Fe3Cu4 (space group R3), +4.5% biaxial strain in the (10-10) plane, other dimensions held
functional: HSE
average DOS within approximately ±0.2 eV of the Fermi level: 0.315 states/eV per atom
electron spin polarization in an energy window around E_F: -28.60 %
maximum local spin moment: 3.267 μ_B

C5H5NTe3 (space group P-1, No. 2), -1.2% biaxial strain in the (001) plane
functional: SOGGA
calculated minimum direct band gap: 0.414 eV

SrBaSbI (space group R3m, No. 160)
functional: r2SCAN+rVV10+SOC
direction-averaged hole mass m_h (harmonic mean): 0.564 m₀

Al10WMo (space group P312, No. 149)
functional: PET-OMat-S (machine-learned potential)
bulk modulus B_0: 143 GPa

KF2H (space group R-3m, No. 166)
functional: PET-MAD-S 1.6 (machine-learned potential)
ΔE_f: -2.4 eV/atom
lab value: KF2H (I4/mcm): formation enthalpy -927.8 kJ/mol (298.15 K, evaluated thermochemical table)

Pt2BaP (space group I41/amd, No. 141), +1.5% biaxial strain in the (110) plane
functional: r²SCAN
average DOS within approximately ±0.2 eV of the Fermi level: 0.300 states/eV per atom
energy difference ΔE with respect to the unstrained lattice: 4.002 meV per atom
mean in-plane normal stress in the tension-positive convention: 1.643 GPa

Pb3Si (space group Pmma, No. 51)
functional: MACE-MPA-0 (machine-learned potential)
ΔE_f: 0.4 eV/atom

C3H6N8 (space group P-1), at 1 GPa
functional: r2SCAN+D3(BJ)
longest C–neighbour distance in the first coordination sphere: 1.386 Å
(V − V_0)/V_0: -4.120 %

C16H22O8 (space group P-1, No. 2)
functional: HSE06+D3(BJ)
calculated bandgap energy: 4.0 eV

Zn4HgS3Se2 (space group Imm2, No. 44), -2.4% biaxial strain in the (100) plane
functional: OFR2
calculated minimum direct band gap: 1.060 eV

Mo3NbTi2 (space group R-3m, No. 166)
functional: PET-MAD-S 1.6 (machine-learned potential)
G_VRH: 75.88 GPa
isotropic Young's modulus in the Voigt–Reuss–Hill (VRH) scheme: 199.8 GPa
elastic constant C11: 299.7 GPa
elastic constant C12: 144.8 GPa
elastic constant C13: 113.9 GPa
elastic constant C33: 290.5 GPa

Zn7Zr6 (space group R-3m, No. 166)
functional: MACE-MPA-0 (machine-learned potential)
lowest optical phonon frequency at Γ (imaginary shown as negative): 67.01 cm^-1

Zr2In2Se3S3 (space group Pm, No. 6), +3% biaxial strain in the (001) plane
functional: GGA-PBEsol
V/N: 24 Å3/atom

C6NH6Br3 (space group P21/m, No. 11), -1% biaxial strain in the (001) plane
functional: rev-vdW-DF2
V/N: 14 Å3/atom
lab value: unstrained C6NH6Br3 (P21/m): volume 14.00 Å³/atom (133 K, diffraction)

BiMn2Na3O6 (space group C2/m, No. 12), at 15 GPa
functional: PBEsol+SOC
magnetic moment: 0.0 μB/atom

Ca2N2S (space group C2/c)
functional: GGA-PBEsol
ΔE_f: -1.2 eV/atom

Zn2Ag3F7 (space group I4/mmm, No. 139), at 16 GPa
functional: r²SCAN
(V − V_0)/V_0: -12.50 %

Ta2Zr2C3 (space group C2/m, No. 12), +3% shear strain between [001] and [010]
functional: GGA-PBEsol
calculated bandgap energy: 0.0 eV

GaFe4Hf3 (space group R-3m, No. 166)
functional: DFT-LDA
remark: doubtful: it includes the strain energy of another functional's geometry
ΔE_f: -0.4 eV/atom

NbY3O7 (space group Pnma, No. 62)
functional: vdW-DF
calculated minimum direct band gap: 3.041 eV

Sn2NiPd (space group P4mm, No. 99), +4.5% biaxial strain in the (001) plane, other dimensions held
functional: GGA-PBEsol
average DOS within approximately ±0.2 eV of the Fermi level: 0.454 states/eV per atom
mean carrier speed at the Fermi energy: 5.330 10⁵ m/s
energy difference ΔE with respect to the unstrained lattice: 48.30 meV per atom
mean in-plane normal stress in the tension-positive convention: 8.726 GPa

Ti6CuCo5 (space group Cmmm, No. 65), +1% biaxial strain in the (100) plane
functional: r²SCAN
remark: doubtful
energy difference ΔE with respect to the unstrained lattice: 2.398 meV per atom
mean in-plane normal stress in the tension-positive convention: 2.815 GPa

CoFCl (space group P21/m), spins parallel
functional: rev-vdW-DF2
magnetic moment: 1.0 μB/atom

Sn2Rh (space group Pnma, No. 62), +1.8% shear strain between [001] and [100]
functional: GGA-PBEsol
average DOS within approximately ±0.4 eV of the Fermi level: 0.471 states/eV per atom
energy difference ΔE with respect to the unstrained lattice: 0.910 meV per atom
τ_shear: 0.809 GPa